Computed values

scandium niobium boride (ScNbB2) (Pmc21), neutral Sc vacancy defect, 32-atom cell; DFT-PBE; density of states within about 0.4 eV of the Fermi level: 0.546 states/eV per atom
Hf3ZrS4Se4 (P3m1), atomically thin sheet, 1 layer; DFT (LDA); electron affinity: 5.41 eV
NiPt intermetallic, (110) surface slab, about 12 Å thick ({100} on the underlying cubic axes), with Si for the outermost Pt; DFT-PBE; mean distance to the nearest neighbour: 2.510 Å; height between the outermost atoms: 9.425 Å; distance from a replaced site to the nearest atom of the rest of the film: 2.369 Å
TiNbGeSi3 (C2); PET-OMAD-S (machine-learned potential); lowest optical phonon at the zone centre (negative if imaginary): 151.0 cm⁻¹
cubic Laves phase Au2Na, Pb on the Na site, 1 in 8; DFT-PBE; lattice constant a: 7.953 Å; mean distance from the doped site to its 16 nearest neighbours: 3.357 Å; change in volume per atom: 0.639 %
tungsten molybdenum nitride (WMoN2) (P3m1), (11-20) facet, 4.4 Å film; DFT-PBEsol; density of states within about 0.2 eV of the Fermi level: 0.456 states/eV per atom
2H-copper(I) gallium oxide (P63/mmc), (10-10) facet, 12.7 Å film; B3LYP+D4; calculated smallest direct gap: 3.165 eV; vs experiment: bulk CuGaO2 (Pna21): band gap 1.47 eV (powder, diffuse reflectance absorption edge)
TaSi2 (I4/mmm), (001) surface, 8.2 Å film; DFT-PBEsol (remark: doubtful: it includes the strain energy of another functional's geometry); surface energy: 2.10 J/m2
dinickel silicide (Pnma), (100) facet, 10.0 Å film; MACE-MPA-0 (machine-learned potential); surface energy: 1.90 J/m2
rock-salt GeC (Fm-3m), (001) surface, 10.8 Å film; DFT-PBEsol; work function: 4.58 eV
K2As2SnS6 (P-3), Mg on the As site, 1 in 6; r2SCAN+rVV10; calculated widest gap near the Fermi level: 1.500 eV; calculated gap between filled and empty levels: 0.000 eV; vs experiment: undoped K2As2SnS6 (P-3): band gap 1.89 eV (powder, diffuse reflectance)
Y2Sc2Si3 (P-6m2), (11-20) surface, 4.7 Å film; DFT-PBEsol; surface energy: 1.11 J/m2